{"formula": "HfO2", "sg": "Pca21", "case": "+3.38% shear strain between [010] and [001]", "lab value": "unstrained HfO2 (phase not stated): band gap = 6.0 eV", "xc": "AK13", "computed band gap [eV]": 5.22}
{"formula": "C10H18Br2N4O2Sn", "sg": "P-1, #2", "xc": "r2SCAN+D3(BJ)", "crystal density [g/cm3]": 2.075, "average nearest-neighbour interatomic distance [angstrom]": 1.188, "unit-cell parameter a [angstrom]": 6.966, "length of lattice vector b [angstrom]": 7.423, "c-axis length [angstrom]": 8.319, "average O-site bond length (first coordination sphere) [angstrom]": 1.273}
{"formula": "Sn2BaTe3", "sg": "P-3m1, #164", "case": "ordering with P3m1 symmetry, 33% of pairs unlike", "xc": "HSE06 hybrid DFT", "mean atomic volume [Å³ per atom]": 35.9}
{"formula": "B4P2AsSb", "sg": "P3m1, #156", "xc": "DFT (PBEsol)", "Voigt–Reuss–Hill shear modulus [GPa]": 112.4, "E_Hill [GPa]": 266.1, "C11 [GPa]": 290.9, "C12 [GPa]": 87.08, "C13 [GPa]": 31.06, "C33 [GPa]": 383.6}
{"formula": "AlCoFe2Sc2", "sg": "C2/m, #12", "xc": "SevenNet-l3i5 (machine-learned potential)", "mean atomic volume [Å³ per atom]": 14.6}
{"formula": "Rh3Ag2In", "sg": "P4/mmm", "xc": "SevenNet-0 (machine-learned potential)", "ΔHf [eV atom⁻¹]": 0.08}
{"formula": "In3Se4", "sg": "R-3m, #166", "case": "at 1 gigapascals", "xc": "HSE06+D3(BJ)", "mean atomic volume [Å³ per atom]": 23.6}
{"formula": "carbon dioxide", "sg": "P4_2/mnm, #136", "case": "at 1 gigapascals", "lab value": "CO2 (alpha-CO2 (cubic), Pa-3): highest zone-centre phonon = 2344 cm⁻¹ (film, 65 K, infrared transmission spectroscopy)", "xc": "PET-MAD-S 1.6+D3(BJ) (machine-learned potential)", "remark": "without LO-TO splitting", "highest Γ-point phonon frequency [cm-1]": 2284}
{"formula": "1T-titanium disulphide", "xc": "DFT-LDA", "remark": "doubtful: it includes the strain energy of another functional's geometry", "energy relative to the C2/m phase [meV/atom]": -185.2}
{"formula": "C16H6F4N2O2", "sg": "P21/c", "case": "at 4 GPa", "xc": "rVV10", "remark": "doubtful: two programs disagree under rVV10", "me* [m_0]": 3.96}
{"formula": "Ni3Fe8Mn", "sg": "Pmmm, #47", "case": "at 7.5 gigapascals", "xc": "HSE06 hybrid DFT", "DOS near EF (about ±0.4 eV) [states/eV per atom]": 0.262, "spin polarisation near the Fermi level [%]": -9.96, "highest spin moment of any atom [μB]": 3.861}
{"formula": "SnCs2Cl4I2", "sg": "I4/mmm, #139", "xc": "DFT (PBEsol)", "mean atomic volume [Å³ per atom]": 34.9}
{"formula": "CsCaI3", "sg": "Cmcm", "case": "on the lattice of CsPbI3", "xc": "HSE06 hybrid DFT", "average nearest-neighbour interatomic distance [angstrom]": 3.342, "mean Ca-site bond distance (CN = 6) [angstrom]": 3.202}
{"formula": "CuKRbP", "sg": "P2_1/m, #11", "xc": "HSE06 hybrid DFT", "remark": "doubtful", "mh* (harmonic average over directions) [m_0]": 2.499}
{"formula": "Au3LiNa2C6", "sg": "R32, #155", "xc": "HSE06+BSE", "median of the optical transition energies [eV]": 4.679}
{"formula": "TiGeO4", "sg": "P-4m2", "xc": "DFT (PBEsol)", "remark": "doubtful", "mh* (harmonic average over directions) [m_0]": 1.715}
{"formula": "MoVPtS6", "sg": "Cm, #8", "case": "at 2 gigapascals", "xc": "rev-vdW-DF2", "computed band gap [eV]": 0.00}
{"formula": "Sb4TeSe3Cl4", "sg": "P3m1, #156", "case": "biaxially strained by -0.8% in the (0001) plane", "xc": "rVV10", "computed lowest direct band-gap energy E_dir [eV]": 0.764}
{"formula": "kesterite CdCu2GeSe4", "sg": "I-4", "case": "on the lattice of MgCu2GeSe4", "lab value": "unstrained CdCu2GeSe4 (α, stannite type, I-42m): band gap = 1.29 eV", "xc": "DFT (PBEsol)", "computed band gap [eV]": 0.00}
{"formula": "Ni17La2", "sg": "R-3m, #166", "xc": "DFT (PBEsol)", "mean atomic volume [Å³ per atom]": 12.5}
{"formula": "AgPtF4", "sg": "C2/m, #12", "xc": "vdW-DF-C09", "mean atomic volume [Å³ per atom]": 15.0}
{"formula": "BaMoAsO6", "sg": "P-31m", "xc": "HSE06 hybrid DFT", "net spin moment [Bohr magnetons per atom]": 0.11}
{"formula": "Sn2PbSrO6", "sg": "I-42m, #121", "xc": "r2SCAN meta-GGA", "strong optical absorption onset E_onset at 10 μm⁻¹ [eV]": 4.096, "power reflection coefficient at 589 nm [%]": 14.81, "refractive index at 589 nm": 2.251, "589 nm extinction coefficient": 0.000, "refractive index at 193 nm": 2.070, "193 nm extinction coefficient": 1.039}
{"formula": "In2GeTe", "sg": "I-42d", "xc": "r2SCAN meta-GGA", "computed lowest direct band-gap energy E_dir [eV]": 0.171}
{"formula": "C18H12N2O2", "sg": "C2, #5", "xc": "SCC-DFTB+LJ (tight binding)", "computed band gap [eV]": 3.27}
{"formula": "Ta2Co2Al", "sg": "P4/mbm", "case": "+1.5% biaxial strain in the (001) plane", "xc": "r2SCAN meta-GGA", "half-trace of the in-plane stress tensor (compression negative) [GPa]": 3.850}
{"formula": "In4SnSe7", "sg": "P-3m1, #164", "xc": "r2SCAN+rVV10", "ΔHf [eV atom⁻¹]": -0.62}
{"formula": "C26H16Te2", "sg": "P2_1/c, #14", "xc": "vdW-DF2", "mh* (harmonic average over directions) [m_0]": 2.020}
{"formula": "As2SO2", "sg": "P1, #1", "case": "ordering with P1 symmetry, 56% of pairs unlike", "xc": "r2SCAN+D3(BJ)", "energy per atom referenced to the C2 atomic arrangement [meV/atom]": -20.19}
{"formula": "iron monosilicide", "sg": "P6/mmm, #191", "lab value": "FeSi (P213): formation enthalpy = -19.2 kcal/mol (298 K, listed as formation energy)", "xc": "MS2", "remark": "doubtful: it includes the strain energy of another functional's geometry", "ΔHf [eV atom⁻¹]": -0.12}
{"formula": "FeNb5", "sg": "P4/mmm, #123", "xc": "DFT (PBEsol)", "DOS near EF (about ±0.2 eV) [states/eV per atom]": 0.910, "spin polarisation near the Fermi level [%]": 5.99, "highest spin moment of any atom [μB]": 1.073}
{"formula": "Ga2Ir3Ti5", "sg": "P3m1, #156", "xc": "rev-vdW-DF2", "DOS near EF (about ±0.2 eV) [states/eV per atom]": 1.090}